Li2TaNbO6 in R3 by r²SCAN -> elastic constant C44 75.52 GPa, Poisson's ratio (Hill average) 0.238, longitudinal speed of sound in a polycrystal 6.179 km/s, transverse speed of sound in a polycrystal 3.624 km/s, elastic Debye temperature 545.5 K
Zn2SnGeO6 in R3 by GGA-PBE -> formation energy -1.5 eV/atom
L10 NiCu by GGA-PBE -> mean Fermi velocity 2.812 10⁵ m/s
GaAlO3, (100) thin film, about 12 Å thick (on the ordered crystal's own axes), with Sc for the outermost Al by GGA-PBEsol -> calculated smallest direct gap 3.450 eV
GeSiO4(100) in P-421m, 4.3 Å film by GGA-PBEsol -> ionization potential 8.7 eV
CsLaS2 in R-3m by PET-OMat-S (machine-learned potential) -> volume 33 Å³/atom
AgSn2(111) in Fm-3m, 15.7 Å film by r²SCAN (remark: doubtful: it includes the strain energy of another functional's geometry) -> surface energy 0.5 J/m2
Si in Ia-3 by PET-OMAD-S (machine-learned potential) -> volume 18 Å³/atom [observed: volume = 18.26 Å³/atom (diffraction)]
B2 ScCd in Pm-3m by GGA-PBEsol -> calculated band gap 0.0 eV
WC-type VN in P-6m2 by PW91 -> density of states within about 0.4 eV of the Fermi level 0.212 states/eV per atom
W4MoN5 in P-6m2, neutral W vacancy (site 1 of 2), 40-atom cell by AM05 -> density of states within about 0.4 eV of the Fermi level 0.401 states/eV per atom
VCoAg(100) in Imm2, 5.9 Å film by PW91 (remark: doubtful) -> calculated band gap 0.0 eV